Computed values

stishovite (silica), (110) face, 11.9 Å thick
functional: rigid-ion Morse (force field)
surface energy: 1.8 J/m²
experiment: SiO2 (phase not stated): mean surface energy = 0.307 J/m² (silica)

ScAlO$_{3}$ (scandium aluminate) (#8), Ti-for-Sc substitution (4-fold site), Ti doping level: 25%
functional: PBE
lattice constant a: 12.62 Å
lattice constant b: 3.099 Å
lattice constant c: 5.945 Å
mean distance from the doped site to its 4 nearest neighbours: 1.891 Å
change in volume per atom: -1.722 %

Ta$_{2}$O$_{5}$ (tantalum pentoxide) (#65)
functional: HSE06@PBE
calculated widest gap near the Fermi level: 3.942 eV
calculated gap between filled and empty levels: 3.942 eV
experiment: Ta2O5 (phase not stated): band gap = 4.0 eV (approximate)

ordered Sn$_{0.25}$Ge$_{0.75}$Se, 2D sheet
functional: PBEsol
energy of mixing from GeSe and SnSe as such sheets: 12.49 meV/atom

WSi$_{2}$ (tungsten disilicide), (110)-oriented film, about 11 Å thick, with tantalum in place of the outermost tungsten
functional: PBEsol
density of states within about 0.2 eV of the Fermi level: 0.528 states/eV per atom

rhombohedral molybdenum disulfide
functional: non-SCC DFTB+LJ (tight binding)
calculated band gap: 1.8 eV

ordered CuGa$_{0.5}$Al$_{0.5}$O$_{2}$ (#164), (11$\bar{2}$0) face, 7.3 Å thick
functional: HSE06
calculated band gap: 2.4 eV
experiment: bulk CuGa0.5Al0.5O2 (alloy, R-3m): band gap = 2.84 eV (optical absorption)

ordered Hg$_{0.4}$Zn$_{0.6}$S (#160)
functional: rev-vdW-DF2
remark: doubtful: it includes the strain energy of another functional's geometry
formation energy: -0.6 eV per atom

SnGe (Pmma), (001) surface, 6.2 Å film, hydrogen-capped
functional: PBE
ionization potential: 4.9 eV

Sr$_{3}$CrN$_{3}$ (#176), (0001) face, 10.4 Å thick
functional: PBEsol
calculated band gap: 0.2 eV

ilmenite-type zinc metastannate (#148), (0001) face, 18.7 Å thick
functional: PBEsol
surface energy: 0.5 J/m²

Ag5PS4Cl2 (Amm2), Sb substituting for S (4-fold site), 1 in 12
functional: PBEsol
calculated widest gap near the Fermi level: 0.457 eV
calculated gap between filled and empty levels: 0.000 eV
experiment: undoped Ag5PS4Cl2 (Amm2): band gap = 2.71 eV (powder, UV-vis-NIR diffuse reflectance)